Simulation summary

LuZrZn2 (space group Fm-3m) / DFT (r2SCAN) / formation energy from the elements -0.29 eV per atom
NaAg3O2 (space group Ibam) / r²SCAN with independent particles and HSE06's gap, where absorption reaches 1 per μm (remark: 0.50 eV above the gap) / photon energy at which the absorption coefficient reaches 1 μm⁻¹ 2.28 eV
delafossite CuRhO2, temperature: 300, mass of: Cu, mass: 7.0 / Boltzmann equation in r²SCAN, with Cu's mass set to 7 / off-diagonal share of the phonon thermal conductivity at 300 K from r2SCAN Boltzmann transport with one atomic species assigned a different mass 0.0 % / relative weight of four-phonon processes in the scattering of heat-conducting phonons at 300 K after changing the mass of one atomic species (r2SCAN Boltzmann transport) 12 % / κ-weighted median phonon MFP at 300 K with mass substitution on one element (Boltzmann transport, r2SCAN meta-GGA) 282.8 nm
Yb2Bi (space group P63/mmc) / DFT (r2SCAN) / V/N 29.6 Å³ per atom
CaRh3B2 (space group P6/mmm) / DFT (r2SCAN) / V/N 13.0 Å³ per atom [experiment: volume = 12.98 Å³/atom (diffraction)]
orthorhombic CaHfO3 (space group Pnma) / hybrid DFT (HSE06) / calculated direct band gap 6.15 eV
La2ThO4Se (space group P4/mmm), temperature: 300 / Boltzmann equation in PET-MAD (on a structure that the potential relaxed and DFT didn't) / MLIP-BTE ⟨κ_lat⟩ at 300 K 6.20 W m⁻¹ K⁻¹ / lattice contribution to the thermal conductivity at 300 K, maximum over all directions (Boltzmann transport, machine-learnt potential) 8.40 W m⁻¹ K⁻¹ / lowest principal lattice thermal conductivity (LTC) at 300 K from a phonon BTE calculation with a machine learning potential (MLP) 1.90 W m⁻¹ K⁻¹ / ratio of maximum to minimum directional lattice thermal conductivity at 300 K from the Boltzmann transport equation with a machine learning interatomic potential 4.43 / average lattice thermal conductivity without isotope scattering at 300 K from the Boltzmann transport equation with a machine-learned interatomic potential 6.30 W m⁻¹ K⁻¹ / avg. phonon linewidth/frequency (300 K, BTE, ML potential) 2.0 %
spinel HgIn2S4, temperature: 300 / Boltzmann equation in r²SCAN / orientationally averaged κ_lat at 300 K from r2SCAN 1.59 W m⁻¹ K⁻¹
ZrIrBi (space group F-43m) / PBEsol, quasi-harmonic to first order / mean linear thermal expansivity at 300 K calculated with the PBEsol functional 7.2 10⁻⁶/K / PBEsol mean coefficient of linear thermal expansion (CLTE) between 300 and 1000 K 7.4 10⁻⁶/K / PBEsol Grüneisen parameter γ at 300 K 1.74
Ti2GaC MAX phase (space group P63/mmc) / DFT (PBEsol) / resistivity ρ at 300 K 13.6 μΩ·cm
PtAlSi (space group F-43m) / DFT (r2SCAN) / E_hull (compound itself excluded from the hull) -30 meV atom⁻¹ / Fermi-level density of states 0.30 per eV per atom
SrCa2Mg6N6 (space group P-31m) / DFT (r2SCAN) / calculated Kane energy E_P of the lowest direct interband transition 3.83 eV